Crystal & Symmetry & System & expt. & Functional & Calculated E$_g$ (direct) [eV] \\
\hline
monoclinic C$_2$H$_2$Cl$_4$ & P2$_1$/c, monoclinic & at 1 GPa & - & GW (G0W0 from r²SCAN) & 8.329 \\
monoclinic C$_{10}$H$_{10}$Br$_4$N$_2$Pt & C2/m, monoclinic & +1.5% shear strain between [001] and [010] & - & RS-DDH+SOC & 2.368 \\
triclinic BiSe$_2$ & P-1, triclinic & at 1 GPa & - & HSE12+SOC & 0.464 \\
β-PbO & Pbcm & +1% uniaxial strain along [010] & unstrained PbO (P4/nmm): smallest direct gap = 2.84 eV (300 K, optical absorption) & LDA & 2.229 \\